Simulation summary

At the PW91 level, CdAl2Se2Te2 [P1] shows a harmonic average of the effective mass of holes over crystal directions of 0.297 m_e.
At the DFT (r2SCAN) level, monoclinic Pd₂GeSi [P2₁] (remark: doubtful: it relaxed to a cell whose proportions differ from the given one's by over 8%) shows a volume of 16.0 A^3/atom.
According to PBEsol0, rhombohedral InGa₅N₆ [R3] has a calculated electronic band gap of 3.23 eV.
According to HSE06@PBE, Sn3GeO4 [Cm] (-1% uniaxial strain along [001]) has a calculated minimum direct energy gap of 2.240 eV.
According to GW (G0W0 from PBE), antifluorite Mg₂C ([001] axis strained uniaxially by -2.4%) has a calculated electronic band gap of 1.14 eV.
At the DFT (PBE) level, BaAl4 [I4/mmm] shows a density of electronic states g(E) within roughly 0.2 eV on either side of the Fermi level of 0.267 states/eV per atom, a direction-averaged ωp of 3.834 eV, an ab-plane unscreened plasma frequency of 4.420 eV, an unscreened plasma frequency along c of 2.243 eV, a direction-averaged ρλ of 25.38 10⁻¹⁶ Ω m² and a ρλ perpendicular to the c-axis of 19.59 10⁻¹⁶ Ω m².
According to MACE-MPA-0+D3(BJ) (machine-learned potential), cubic RbF [Fm3̄m] (at the lattice parameters of CsF) has an isotropic aggregate VP of 2.527 km s⁻¹, an isotropic aggregate VS of 1.613 km s⁻¹ and a Debye temperature from elastic wave velocities of 175.1 K. Measurements on unstrained RbF (NaCl structure, Fm-3m) find a Debye temperature of 216 K (298 K, from Debye-Waller factors, X-ray/neutron diffraction or Mossbauer). Measurements on unstrained RbF (rock salt, Fm-3m) find a longitudinal speed of sound of 3.416 km/s (295 K, Hill average of single-crystal constants, ultrasonic pulse) and a transverse speed of sound of 1.828 km/s (295 K, Hill average of single-crystal constants, ultrasonic pulse).
According to GW (G0W0 from PBE), tetragonal TiO₂ [P4₂/nmc] has a calculated electronic band gap of 3.80 eV. As measured, TiO2 (phase not stated) has a band gap of 3.0 eV (bulk).
At the DFT (PBEsol) level, a sheet of LaLuGeI2 shows a lattice parameter along the a axis of 4.260 Å, a ⟨dNN⟩ of 3.009 Å, a distance between the outermost atomic planes of 7.153 Å, a minimum distance from Ge to its nearest neighbors of 2.857 Å and a longest Ge bond length in the first coordination shell of 2.986 Å.
At the DFT (LDA) level, cubic SnTiBa₂O₆ [Fm3̄m] (remark: without LO-TO splitting) shows a highest optical phonon frequency at Γ of 766 cm⁻¹.
According to RPBE, LiFePO4 [I-4] (remark: doubtful: it includes the strain energy of another functional's geometry) has a ΔE relative to Pnma of 57.41 meV/atom.
According to DFT (LDA), hexagonal Pt₅La [P6/mmm] ([11̄00] axis strained uniaxially by -0.8%) (remark: doubtful) has a density of electronic states g(E) within roughly 0.2 eV on either side of the Fermi level of 0.726 states/eV per atom.
At the GW (G0W0 from PBE) level, cubic KH [Fm3̄m] shows a calculated electronic band gap of 6.10 eV.
At the DFT (PBE) level, CuAu-ordered GaAlAs2 [P-4m2] shows a harmonic average of the effective mass of holes over crystal directions of 0.135 m_e.
At the DFT (PBE) level, tetragonal Ti₂Zr₃O₁₀ [I4/mmm] (under 4.5 GPa pressure) shows a volume change of -1.812 %.
At the HSE06@PBE level, ε-InSe [P-6m2] (-1.6% biaxial strain in the (0001) plane) shows a calculated minimum direct energy gap of 1.210 eV. As measured, unstrained InSe (P-6m2) has a band gap of 1.31 eV (4 K, near-band-edge photoluminescence peak).
At the DFT (PBEsol) level, rhombohedral Cd₅S₄Se [R3m] (under 6 GPa pressure) shows a calculated electronic band gap of 0.69 eV.
According to mBJ, monoclinic AlIn₃Sb₂As₂ [C2] has a calculated electronic band gap of 0.78 eV.
At the DFT (PBEsol) level, HfZr3O8 [I-42m] (+0.75% biaxial strain in the (110) plane) (remark: doubtful) shows a harmonic average of the effective mass of holes over crystal directions of 1.226 m_e.
At the LDA+U level, cubic NbVLi₂O₆ [Fm3̄m] (remark: doubtful) shows an average electron effective mass of 0.40 m_e.
At the LAK level, ferroelectric TaLiO₃ (remark: doubtful: it includes the strain energy of another functional's geometry) shows a formation energy per atom of -3.06 eV per atom. Measurements on TaLiO3 (R3c) find a formation enthalpy of -1419.2 kJ/mol (hexagonal, 298 K).
At the DFT (PBE) level, tetragonal NiFeN [P4/mmm] (biaxially strained by +1.5% in the (001) plane, cell otherwise fixed) shows a magnetic moment of 0.83 μ_B/atom.
According to PET-OMat-S (machine-learned potential), monoclinic Y₂GeO₅ [C2/c] has a volume of 14.6 A^3/atom. In the lab, Y2GeO5 (C2/c) shows a volume of 14.09 Å³/atom (300 K, diffraction).
According to PET-OMat-S (machine-learned potential), orthorhombic NiPdPtSi [Pmc2₁] (remark: without LO-TO splitting) has a highest optical phonon frequency at Γ of 406 cm⁻¹.